Calculated properties

tetragonal PrZnSbO (101) surface [#129], 3.7 Å film
functional: MGGAC
maximum atom-resolved spin moment: 1.933 μ_B

tetragonal Ru2CoNi2Al5 [#123]
functional: PBEsol+SOC
maximum atom-resolved spin moment: 0.441 μ_B
max. abs. orbital moment on a single atom: 0.020 μ_B

rhombohedral Ce2SeF4 [#166]
functional: LDA+U
maximum atom-resolved spin moment: 0.986 μ_B

Na2PbMnBr6 [R3]
functional: r²SCAN+rVV10
maximum atom-resolved spin moment: 4.598 μ_B

delafossite CuAlO2 [R-3m], W substituting for Al, 1 in 13
functional: GGA-PBEsol
remark: doubtful: two programs disagree under PBEsol
maximum atom-resolved spin moment: 1.484 μ_B

rhombohedral CdRhF6 [#148]
functional: r²SCAN+rVV10
maximum atom-resolved spin moment: 0.643 μ_B

Gd2SCl4 [C2/c]
functional: GGA-PBEsol
maximum atom-resolved spin moment: 6.929 μ_B

monoclinic LiH3NI [#4], neutral V_H center (site 3 of 3), 24-atom cell
functional: DFT-LDA
remark: doubtful: differences from other cells or methods may come from unequal k-meshes, smearings or other settings
maximum atom-resolved spin moment: 0.736 μ_B

tetragonal samarium oxybromide [#129]
functional: HSE
maximum atom-resolved spin moment: 4.883 μ_B

orthorhombic Li2MgI4 [#65], Se_I center (5-fold site), 1 in 16
functional: r²SCAN
remark: doubtful: differences from other cells or methods may come from unequal k-meshes, smearings or other settings
maximum atom-resolved spin moment: 0.567 μ_B

tetragonal La2Mn2O3Se2 [#139]
functional: HSE
remark: not the ground state
maximum atom-resolved spin moment: 4.186 μ_B
experiment: ordered moment 4.5 μB (tetragonal layered, for Mn, neutron powder diffraction)

Hf3ZrO8 [I-42m], Nb substituting for Hf (site 2 of 2), 1 in 12
functional: r²SCAN
remark: doubtful: differences from other cells or methods may come from unequal k-meshes, smearings or other settings
maximum atom-resolved spin moment: 0.559 μ_B